Simulation summary

- TiMo₂SiC₄ (P3m1): SevenNet-0 (machine-learned potential) (remark: doubtful: it relaxed to a cell whose proportions differ from the given one's by over 8%) enthalpy of formation 0.05 eV/atom
- Cd₂STe (Pmn2₁), under an applied pressure of 1.5 GPa: PET-OMat-S (machine-learned potential) (remark: without LO-TO splitting) highest-frequency Γ mode without LO–TO splitting 266 cm-1
- Rb2YScSe4 (P2/m), +2.4% uniaxial strain along [001]: MS2 calculated energy gap 1.94 eV
- Mg₂Zn₄Se₅Te (P3): PBEsol enthalpy of formation -0.79 eV/atom
- BaSrSe₂O₆ (R3̄), under uniaxial strain of +0.5% in the [11̄00] direction: PBEsol (remark: without LO-TO splitting) highest-frequency Γ mode without LO–TO splitting 767 cm-1
- YSc₃Al₄Ge₄ (Cm): PET-MAD-S 1.6 (machine-learned potential) arithmetic mean of the Voigt and Reuss shear moduli 54.47 GPa, VRH Young's modulus 136.1 GPa, ω_max(Γ) of the simulation cell 356.4 cm-1, ΔE_mix vs. Cmcm ScAlGe and Cmcm YAlGe 12.27 meV per atom, Voigt-Reuss-Hill Poisson ratio ν_VRH 0.249, speed of sound (longitudinal, polycrystalline) 5.924 km/s
- wurtzite-kesterite Ag₂ZnSiS₄, (010) biaxial strain, ε = -1.5%: HSE06 calculated energy gap 3.00 eV [experimental value: unstrained Ag2ZnSiS4 (Pc): optical gap = 3.28 eV (at an unstated temperature, by diffuse reflectance spectroscopy)]
- Ge₅Sb₃ (Pm3̄m): vdW-DF (remark: doubtful: the cell and its end members may not have kept one structure) enthalpy of mixing ΔH_mix with respect to pure R3̄m antimony and R3̄m germanium 35.38 meV per atom
- GdCoSi (P4/nmm): r2SCAN frequency of the lowest Γ-point optical mode (negative values denote imaginary frequencies) 102.0 cm-1
- InGa₃P₂Sb₂ (P4̄m2), (001) biaxial strain, ε = -2%: PET-MAD-S 1.6 (machine-learned potential) frequency of the lowest Γ-point optical mode (negative values denote imaginary frequencies) 54.91 cm-1
- In₃C₂ (R3̄m): WC electronic density of states near the Fermi level (within about 0.2 eV) 0.476 states/eV per atom
- Pd₅InSb (P4/mmm): WC enthalpy of formation -0.42 eV/atom
- VIr₂Zn (P4/mmm), (001) biaxial strain, ε = -1%: r2SCAN electronic density of states near the Fermi level (within about 0.2 eV) 0.725 states/eV per atom, average v_F 5.114 10⁵ m/s, strain-induced change in total energy 2.569 meV per atom, half-trace of the in-plane stress tensor (compression negative) -2.861 GPa
- BaSeCl (Immm): PBE0 calculated energy gap 3.01 eV
- In₃BN₂P₂ (P3m1): MACE-MPA-0 (machine-learned potential) enthalpy of formation 0.04 eV/atom
- Sr₂NbSnO₆ (I4/m): SOGGA average volume per atom 13.6 A^3/atom